Calculated properties

tetragonal Mo2N was studied in optB88-vdW, where its lattice constant a equals 4.262 Å and its c-axis length equals 8.018 Å. In experiments on it, a = 4.21, c = 8.06 Å (tetragonal).
FeV2O4 (space group Fd-3m) was studied in r²SCAN+D4, where its spin moment of iron equals 3.50 μ_B and its spin moment of vanadium equals 1.62 μ_B. Experimentally, FeV2O4 (Fd-3m) has an ordered moment of 0.85 μB (spinel, for V).
Fe2MnSi (iron manganese silicide) (space group Fm-3m, #225) was studied in PBE0, where its mean atomic volume equals 12.9 Å3/atom. When it is measured, the volume is 10.92 Å³/atom (diffraction).
Hg3AsS4Br (space group P6_3mc, #186) was studied in DFT (r2SCAN), where its lattice constant a equals 7.502 Å and its c-axis length equals 9.620 Å. Measurements on it find a = 7.437, c = 9.347 Å (single crystal, 293 K, single-crystal X-ray diffraction).
Within r²SCANh, perovskite MnTbO3 (remark: 4f levels left out) is found to have a calculated smallest direct gap of 2.37 eV. In the lab, it shows a smallest direct gap of 1.7 eV (single crystal, 295 K, ellipsometry).
Within RPBE, Eu2O6S (space group C2/c, #15) is found to have a net magnetic moment μ of 1.33 μB per atom.
Ru2TiGe (ruthenium titanium germanide) (space group Fm-3m, #225) was studied in B3LYP, where its heat of formation equals -0.86 eV atom⁻¹.
BiTeI (space group P3m1, #156) was studied in r²SCAN+rVV10, where its low-frequency dielectric constant equals 25.7.
Within rev-vdW-DF2, Sc2Co (space group I4/mcm) is found to have a lattice constant a of 6.234 Å and a c-axis length of 5.601 Å. As measured, it has a = 6.377, c = 5.618 Å (diffraction).
C15 Ru2La was studied in optB86b-vdW, where its lattice constant a equals 7.657 Å. When it is measured, a = 7.702 Å (experimental value quoted from Compton and Matthias).
Within optB88-vdW, CoP3 (cobalt phosphide) (space group Im-3, #204) is found to have a mean atomic volume of 14.6 Å3/atom. Measurements on it find a volume of 14.33 Å³/atom (diffraction).
wolframite-type MoMnO4 was studied in PBE+U, where its ε_inf equals 5.70.
Within BLYP, CrCl3 (chromium chloride) (space group C2/m, #12) (remark: it relaxed far from the starting structure) is found to have a calculated bandgap of 1.71 eV. Experiment gives it an optical gap of 3.1 eV (monoclinic layered, optical transmission).
L10 FePt (space group P4/mmm) was studied in rev-vdW-DF2 (remark: in its own antiferromagnetic order), where its net magnetic moment μ equals 0.00 μB per atom. In the lab, it shows a net moment of 1.7 μB/atom.
AlB2-type ErSi2 was studied in PBE0, where its lattice constant a equals 4.049 Å and its c-axis length equals 3.888 Å. In the lab, it shows a = 3.78 Å (hexagonal).
Within hybrid DFT (HSE06), cubic In2O3 is found to have a calculated smallest direct gap of 2.63 eV. In the lab, it shows an optical gap of 3.7 eV.
Within r²SCAN+D3, calcium ferrite-type In2SrO4 is found to have a lattice constant a of 9.813 Å, a b-axis lattice constant of 3.267 Å and a c-axis length of 11.496 Å. Measurements on it find a = 9.809, b = 3.265, c = 11.449 Å (diffraction, on the paper's own axes).
cubic AlAs was studied in SCAN, where its vL equals 6.06 km s⁻¹, its shear sound velocity equals 3.49 km s⁻¹ and its T_Debye equals 403 K. Experimentally, it has a longitudinal speed of sound of 5.7 km/s (approximate, derived from GaAs/AlAs superlattice line frequencies with elastic model, along growth axis, Raman folded acoustic phonons) and a Debye temperature of 417 K (cubic, 300 K).
rock-salt AgCl (space group Fm-3m, #225) was studied in PBE0, where its lattice constant a equals 5.601 Å. Experimentally, it has a = 5.55 Å.
CeN (cerium nitride) (space group Fm-3m, #225) was studied in MS2, where its mean atomic volume equals 16.0 Å3/atom. Experimentally, it has a volume of 15.73 Å³/atom (diffraction).
Mg3Al2Si3O12 (space group Ia-3d) (on the r2SCAN structure) was studied in DD-RSH-CAM, where its calculated bandgap equals 9.24 eV. As measured, Mg3Al2Si3O12 (Ia-3d) has a band gap of 8.7 eV (pyrope, 300 K, normal-incidence specular reflectance).
Within DFT-PBEsol, chalcopyrite CdSiAs2 (space group I-42d) is found to have a mean atomic volume of 23.6 Å3/atom.
rock-salt KI was studied in DFT (r2SCAN) (remark: of the electrons alone, at long wavelengths), where its index of refraction (n) equals 1.65 and its optical birefringence equals 0.000. Measurements on it find a refractive index of 1.6581 (at 656 nm, 298 K).
Within r²SCANh, D022 Pt3V (space group I4/mmm, #139) is found to have a spin moment of vanadium of 1.59 μ_B and a spin moment of platinum of 0.09 μ_B. As measured, Pt3V (phase not stated) has an ordered moment of 1 μB (for V, 1.7 K, atomically ordered).